DFT results

DFT-PBE run on HfCr2P12 (C2/c) finished: atomic volume = 16.0 A^3/atom
Tersoff (force field) run on C2Si (P3m1), -2.4% equibiaxial strain in (0001) finished: lowest optical-branch frequency at the BZ center (negative for an imaginary mode) = 272.2 cm^-1
DFT-PBEsol run on ordered Sr0.5Ca0.5Cd2Bi2 (P2/m), +1.5% equibiaxial strain in (001) finished: distance from Bi to its farthest first-shell neighbor = 3.406 Å, lattice strain Δd/d_0 of the (001) planes = -1.247 %
DFT-PBE run on TaNbC (P-3m1), -0.75% biaxial strain in the (11-20) plane finished: unit-cell edge length a = 3.118 Å, c-axis lattice parameter = 9.870 Å, D_calc = 11.35 g/cm^3, mean distance to the closest neighbouring atom = 2.180 Å, minimum first-shell coordination distance d_min of C = 2.177 Å, distance from C to its farthest first-shell neighbor = 2.203 Å
PBE+U run on Be3F9NiRb (P-6c2) finished: atomic volume = 13.7 A^3/atom
AM05 run on MoN2V (P3m1) finished: DOS within ~0.2 eV of E_F = 0.420 states/eV per atom
DFT-HSE06 run on CdS2SeZn2 (I-4m2) finished: theoretical band gap = 2.50 eV
DFT-PBE run on GeSi6Sn5 (P3m1), ε_biax = -3% in the (0001) plane, all other strains zero finished: mean distance to the closest neighbouring atom = 2.463 Å, minimum first-shell coordination distance d_min of Sn = 2.546 Å, distance from Sn to its farthest first-shell neighbor = 2.826 Å
DFT-PBEsol run on PbS4Sn (I-4) finished: D_calc = 4.593 g/cm^3, mean distance to the closest neighbouring atom = 2.426 Å, unit-cell edge length a = 5.545 Å, c-axis lattice parameter = 10.68 Å, ⟨d_NN⟩ (Pb site, 4-fold coordination) = 2.513 Å
mBJ run on CaIn2ZrO6 (R32), on the lattice of PbIn2ZrO6 finished: effective mass of electrons = 1.18 m_0
DFT-HSE06 run on BiSbSe2Te, isolated sheet, uniaxially strained by +1% along a shortest lattice vector (remark: doubtful) finished: ionization potential (IP) = 5.96 eV
DFT (LDA) run on ordered Ru3Ge0.5Sn0.5 (R-3m) (remark: doubtful) finished: atomic volume = 14.2 A^3/atom
LAK run on Ca2PbCl6 (P-3m1) finished: effective mass of electrons = 0.83 m_0
GW (G₀W₀@PBE) run on O3W (Pm-3m), -3% [110] uniaxial strain, lateral dimensions fixed finished: theoretical lowest direct bandgap = 2.223 eV [measured: unstrained O3W (P21/c): smallest direct gap 3.5 eV (direct optical gap, photoelectrochemical)]
DFT-PBE run on Se5TaV (I4mm) finished: atomic volume = 37.9 A^3/atom
DFT-PBEsol run on B2 AuZn (Pm-3m) finished: DOS within ~0.2 eV of E_F = 0.233 states/eV per atom, ⟨v_F⟩ = 15.22 10⁵ m/s, T_m = 829.3 K [measured: melting point 760 °C, or 1033 K]
GW (G₀W₀@PBE) run on AlBN2 (P-6m2) finished: theoretical band gap = 4.24 eV
DFT-PBE run on LaSbSc (I4/mmm) finished: theoretical band gap = 0.00 eV
rVV10 run on 1T-CrSe2, uniaxial [11-20] strain of +1% finished: theoretical band gap = 0.00 eV [measured: CrSe2 (1H (trigonal prismatic) monolayer, P63/mmc): band gap 0.75 eV (monolayer, film, nanostructure, scanning tunneling spectroscopy)]
vdW-DF-cx run on AlAsB2P2 (Imm2) finished: theoretical lowest direct bandgap = 0.271 eV
DFT-PBEsol run on PtNiCuAl3 (P4mm) finished: DOS within ~0.2 eV of E_F = 0.297 states/eV per atom
DFT-PBE run on Al2Ga3InN6 (Cm), -0.5% equibiaxial strain in (001) finished: distance from In to its farthest first-shell neighbor = 2.152 Å, lattice strain Δd/d_0 of the (001) planes = 0.365 %
DFT-PBEsol run on O5SnW (I4mm) finished: effective mass of electrons = 1.00 m_0
MACE-MPA-0 (machine-learned potential) run on CdPtS2 (P4/mmm) (remark: without LO-TO splitting) finished: highest optical phonon frequency at Γ = 279 cm^-1